How well do first-principles methods describe ReNCl4 (I4)?

Lattice constant a: calculated: rev-vdW-DF2 8.208 Å; r2SCAN+rVV10 8.185 Å | expt.: 8.267 Å (crystal structure determination)
Lattice constant c: calculated: r2SCAN+rVV10 4.014 Å; rev-vdW-DF2 3.991 Å | expt.: 4.051 Å (crystal structure determination)